First-principles data

In the lab, Bi2Te2Se (R-3m) shows a formation enthalpy of -102 kJ/mol (at 298 K, by electromotive force measurements).
Q: What does r2SCAN+rVV10 give for kawazulite (Bi2Te2Se)?
A: The formation energy is -0.34 eV per atom.

Task: estimate the r²SCAN result for CrCs2F5 (P4/mmm).
Answer: formation energy -3.14 eV per atom

Task: estimate the r²SCAN result for Au2Yb (I4/mmm).
Answer: formation energy -0.82 eV per atom

Q: What does optB86b-vdW give for InSb4Te7 (P-3m1)?
A: The formation energy is -0.14 eV per atom.

Task: estimate the r2SCAN+U result for TcMnDy2O6 (P21/c).
Answer: formation energy -2.98 eV per atom

Task: estimate the r2SCAN+rVV10 result for ZnBeSi2P4 (I-4).
Answer: formation energy -0.41 eV per atom

Q: What does HSE06 give for W2LaRbO8 (C2/m)?
A: The formation energy is -2.57 eV per atom.

Q: What does r2SCAN+rVV10 give for Hf3GeN (Cmcm)?
A: The formation energy is -1.27 eV per atom.

Task: estimate the r2SCANh result for SrCa3La2Sb2O12 (P1).
Answer: formation energy -2.93 eV per atom

Task: estimate the r²SCAN result for Ba2Ga3Sn (Pmm2).
Answer: formation energy -0.64 eV per atom

Experimentally, ZnFe2O4 (Fd-3m) has a formation enthalpy of -1172 kJ/mol (298 K, Barin's thermochemical tables).
Task: estimate the HSEsol result for spinel ZnFe2O4 (Fd-3m).
Answer: formation energy -1.74 eV per atom

Q: What does r2SCAN+rVV10 give for Si2BAs (I-42d)?
A: The formation energy is -0.10 eV per atom.

Q: What does HSEsol give for InMg2CuS4 (I-42m)?
A: The formation energy is -1.10 eV per atom.

Q: What does r²SCAN give for RhCuGa2 (Cmme)?
A: The formation energy is -0.47 eV per atom.

Task: estimate the r2SCAN+U result for VNbMg30O32 (P4/mmm).
Answer: formation energy -2.95 eV per atom

Task: estimate the HSE06 result for Sn7GeO16 (Immm).
Answer: formation energy -1.67 eV per atom